GFN1-xTB (tight binding) gives zinc-blende SiGe (F-43m) a polycrystalline longitudinal sound velocity of 5.965 km/s, a transverse sound velocity v_t of the polycrystalline aggregate of 3.292 km/s and a θ_D^el of 383.3 K. SevenNet-l3i5 (machine-learned potential) predicts that half-Heusler MgPtSb has a polycrystalline longitudinal sound velocity of 3.783 km/s, a transverse sound velocity v_t of the polycrystalline aggregate of 1.792 km/s and a θ_D^el of 216.2 K. MACE-MPA-0 (machine-learned potential) predicts that O6SnSr2Ta (#225) has a polycrystalline longitudinal sound velocity of 5.364 km/s, a transverse sound velocity v_t of the polycrystalline aggregate of 3.066 km/s and a θ_D^el of 423.8 K. DFT-PBEsol gives HfZn (#221) a polycrystalline longitudinal sound velocity of 4.104 km/s, a transverse sound velocity v_t of the polycrystalline aggregate of 2.106 km/s and a θ_D^el of 271.9 K. MACE-MPA-0 (machine-learned potential) gives CdIn4MgO8 (#216) a polycrystalline longitudinal sound velocity of 5.566 km/s, a transverse sound velocity v_t of the polycrystalline aggregate of 2.848 km/s and a θ_D^el of 395.6 K. PET-OMAD-S (machine-learned potential) predicts that sulvanite-type copper tantalum telluride has a polycrystalline longitudinal sound velocity of 2.814 km/s, a transverse sound velocity v_t of the polycrystalline aggregate of 1.608 km/s and a θ_D^el of 181.3 K. MACE-MPA-0 (machine-learned potential) gives CoCr4CuO8 (#216) (remark: not the ground state) a polycrystalline longitudinal sound velocity of 6.402 km/s, a transverse sound velocity v_t of the polycrystalline aggregate of 2.911 km/s and a θ_D^el of 442.7 K. In the lab, BaSnO3 (Pm-3m) shows a longitudinal speed of sound of 6150 m/s (cubic perovskite), a transverse speed of sound of 3.81 km/s (at 95% of the theoretical density, at room temperature, by ultrasonic pulse-echo, on a sintered polycrystal) and a Debye temperature of 522 K (polycrystal, 95% dense, from elastic constants, ultrasonic pulse-echo sound speeds). DFT-PBE gives cubic barium stannate (#221) a polycrystalline longitudinal sound velocity of 6.051 km/s, a transverse sound velocity v_t of the polycrystalline aggregate of 3.596 km/s and a θ_D^el of 484.0 K.